Computed values

| crystal | space group | case | theory | remark | result | lab value |
|---|---|---|---|---|---|---|
| monoclinic Ta7WC6Si2 | No. 8 | uniaxial strain ε = +0.8% along [001] | DFT (PBE) | - | volume 12.8 Å³/atom | - |
| monoclinic PbCd4Se5 | No. 12 | - | SevenNet-l3i5 (machine-learned potential) | - | formation energy -0.50 eV/atom | - |
| trigonal PbHfCSe | No. 156 | - | DFT-LDA | - | formation energy 0.06 eV/atom | - |
| B2PN | - | two-dimensional (2D) nanosheet, uniaxially strained by +1.6% along a shortest lattice vector | LAK | doubtful: the differences between the cells may be largely numerical noise or rounding | electron effective mass 0.60 m_e | - |
| La2CdGeO6 | P4/mmm | - | DFT (PBEsol) | - | formation energy -2.22 eV/atom | - |
| orthorhombic CaZrPt2Pb | No. 65 | pressurized to 2 GPa | DFT (PBE) | doubtful: the k-mesh, or the interpolation on it, may be too coarse | density of states within about 0.2 eV of the Fermi level 0.493 states/eV per atom | - |
| rhombohedral ordered Cd0.5Mg0.5SnO3 | No. 146 | +1.2% (11-20) biaxial strain | HSE06 hybrid DFT | doubtful: it includes the strain energy of another functional's geometry | energy relative to the unstrained cell 8.096 meV/atom | - |
| antiperovskite Co3SnC | Pm-3m | +1.2% biaxial strain in the (001) plane | DFT-LDA | - | density of states within about 0.2 eV of the Fermi level 1.016 states/eV per atom; spin polarisation near the Fermi level 7.24 %; largest spin moment on one atom 0.364 μB | - |
| trigonal GeBi4Te7 | No. 164 | - | rev-vdW-DF2 | - | formation energy -0.21 eV/atom | formation enthalpy = -191 kJ/mol (quantitative DTA) |
| trigonal ordered MoSSe0.25Te0.75 | No. 156 | - | revPBE | doubtful: it includes the strain energy of another functional's geometry | formation energy -0.51 eV/atom | - |
| tetragonal NbSiAs | No. 129 | - | AM05 | - | volume 15.9 Å³/atom | volume = 16.04 Å³/atom (diffraction) |
| Ag2ZnTiO4 | P-3m1 | - | MACE-MPA-0 (machine-learned potential) | - | lowest optical phonon at the zone centre (negative if imaginary) 40.82 cm⁻¹ | - |
| B1 gallium nitride | - | - | MS2 | - | Poisson's ratio (Hill average) 0.237; longitudinal speed of sound in a polycrystal 7.809 km/s; transverse speed of sound in a polycrystal 4.583 km/s; elastic Debye temperature 719.4 K | GaN (P63mc): Poisson's ratio = 0.255 (isotropic average of measured elastic constants), longitudinal speed of sound = 7.8 km/s (from the single-crystal elastic constants), transverse speed of sound = 4.444 km/s (single crystal, average of measured single-crystal elastic constants), Debye temperature = 653 K (single crystal, from elastic constants, average of measured single-crystal elastic constants) |
| monoclinic ordered AgCl0.25I0.75 | No. 8 | pressurized to 0.5 GPa | CHGNet 0.3.0 (machine-learned potential) | - | volume 33.3 Å³/atom | - |
| trigonal alumina (Al2O3) | No. 152 | - | DFT (PBEsol) | - | volume 12.2 Å³/atom | Al2O3 (R-3c): volume = 8.49 Å³/atom (298 K, diffraction) |
| monoclinic ordered Ta0.25Nb0.75Se2 | No. 12 | pressurized to 5 GPa | BLYP | - | volume 22.4 Å³/atom | - |
| layered LiNiO2 | R-3m | -0.8% biaxial strain in the (0001) plane | DFT (PBEsol) | - | lattice constant a 2.835 Å; lattice constant c 14.07 Å; density 4.966 g/cm³; mean distance to the nearest neighbour 1.978 Å; shortest distance from Ni to its first shell of neighbours 1.941 Å; longest distance from Ni to its first shell of neighbours 1.941 Å | unstrained LiNiO2 (layered, R-3m): density = 4.7 g/cm³; unstrained LiNiO2 (layered, hexagonal, R-3m): a = 2.88, c = 14.18 Å |
| cubic Be4ReGa | No. 216 | uniaxial strain ε = +3% along [111] | SevenNet-l3i5 (machine-learned potential) | - | volume 10.1 Å³/atom | - |
| CdMnCl4 | - | two-dimensional (2D) nanosheet, in-plane εxx = εyy = +1.2% | PBEsol+U | - | magnetic moment 0.83 μB/atom | - |
| GaAl3N4 | Cm | - | DFT (PBE) | - | hole mass (harmonic mean over directions) 0.664 m_e | - |
| monoclinic In2AlBN4 | No. 8 | in the unit cell of Ga2AlBN4 | DFT (PBEsol) | - | electron effective mass 0.31 m_e | - |
| wurtzite magnesium telluride | - | +1.5% (0001) biaxial strain | HSE06@PBE | - | calculated smallest direct gap 2.960 eV | unstrained MgTe (β, wurtzite, P63mc): band gap = 3.49 eV (direct) |
| monoclinic Au3Ag2In2Sb3 | No. 12 | - | DFT (PBE) | - | calculated band gap 0.00 eV | - |
| orthorhombic ZrGe2O6 | No. 21 | in the unit cell of TiGe2O6 | r2SCAN meta-GGA | - | calculated smallest direct gap 5.029 eV | - |